Task: estimate the LDA result for TiSn2S5Se [P3m1] (+0.75% uniaxial strain along [0001]).
Answer: average volume per atom 21.2 Å³/atom

Q: What does r2SCAN give for tetragonal Nb2Cr2CN [P4mm] (-4.5% strain applied along the [100] axis)?
A: The average volume per atom is 11.0 Å³/atom.

Task: estimate the PBEsol result for tetragonal TaTeF2 [P4/mmm].
Answer: average volume per atom 21.9 Å³/atom

Q: What does PBEsol give for ZnSnO2 [Pm] (at 4 GPa)?
A: The average volume per atom is 14.5 Å³/atom.

Task: estimate the GFN1-xTB (tight binding) result for orthorhombic ordered Si0.5Ge0.5 [Imm2].
Answer: average volume per atom 23.1 Å³/atom

Q: What does r2SCAN give for hexagonal ordered Na0.5Li0.5Se [P6_3/mmc]?
A: The average volume per atom is 22.3 Å³/atom.

Task: estimate the rev-vdW-DF2 result for tetragonal CoSbO3 [P4mm] (-1.6% (001) biaxial strain).
Answer: average volume per atom 12.3 Å³/atom

Task: estimate the PBEsol result for rhombohedral ordered Ba0.5Ca0.5F2 [R-3m].
Answer: average volume per atom 16.4 Å³/atom

Task: estimate the PBE+D3(BJ) result for Li2AgHF2 [P-3m1].
Answer: average volume per atom 10.1 Å³/atom

Task: estimate the PBE result for tetragonal TiNbN2 [P4/mmm] (+1.6% strain applied along the [001] axis).
Answer: average volume per atom 10.4 Å³/atom

In experiments on FeNi (P4/mmm), the volume is 11.49 Å³/atom (diffraction).
Task: estimate the PET-OMat-S (machine-learned potential) result for cubic FeNi [Pm-3m].
Answer: average volume per atom 11.4 Å³/atom

Measurements on unstrained FeF2 (P42/mnm) find a volume of 12.16 Å³/atom (diffraction).
Task: estimate the PBE result for rutile-type FeF2 (+1% (001) biaxial strain) (remark: doubtful: it relaxed to a cell whose proportions differ from the given one's by over 8%).
Answer: average volume per atom 12.7 Å³/atom

Q: What does PBEsol give for tetragonal Ba3ZrTi2S9 [P4mm]?
A: The average volume per atom is 22.7 Å³/atom.

Q: What does PET-OMat-S+D3(BJ) (machine-learned potential) give for rhombohedral ordered InTe0.5Se0.5 [R3m]?
A: The average volume per atom is 32.1 Å³/atom.

Q: What does WC give for Ga4PAs3 [I-42m]?
A: The average volume per atom is 22.4 Å³/atom.

Measurements on MgCO3 (R-3c) find a volume of 9.31 Å³/atom (diffraction).
Task: estimate the PBE+D3 result for magnesite (MgCO3).
Answer: average volume per atom 9.5 Å³/atom

Q: What does MACE-MPA-0 (machine-learned potential) give for Mg5Zn3S8 [R3m] (at 10 GPa)?
A: The average volume per atom is 15.8 Å³/atom.

Q: What does GFN1-xTB (tight binding) give for In3AlN4 [P3m1]?
A: The average volume per atom is 16.1 Å³/atom.

Task: estimate the PBE result for monoclinic LaAsSe3 [P2_1/m].
Answer: average volume per atom 26.1 Å³/atom

Task: estimate the r2SCAN result for orthorhombic AgCuCoSn [Pmm2].
Answer: average volume per atom 14.9 Å³/atom

When unstrained Y2Ge2O7 (P43212) is measured, the volume is 13.01 Å³/atom (295 K, diffraction).
Task: estimate the r2SCAN result for pyrochlore Y2Ge2O7 [Fd-3m] (-1.2% uniaxial strain along [111]).
Answer: average volume per atom 11.0 Å³/atom

Q: What does rVV10 give for tetragonal Sn3CdO4 [P4mm]?
A: The average volume per atom is 18.6 Å³/atom.

Q: What does r2SCAN give for monoclinic CSi3 [P2_1/m]?
A: The average volume per atom is 15.5 Å³/atom.

Task: estimate the GFN1-xTB (tight binding) result for rhombohedral ordered Ge0.3Si0.7 [R3m] (1.5 GPa).
Answer: average volume per atom 22.2 Å³/atom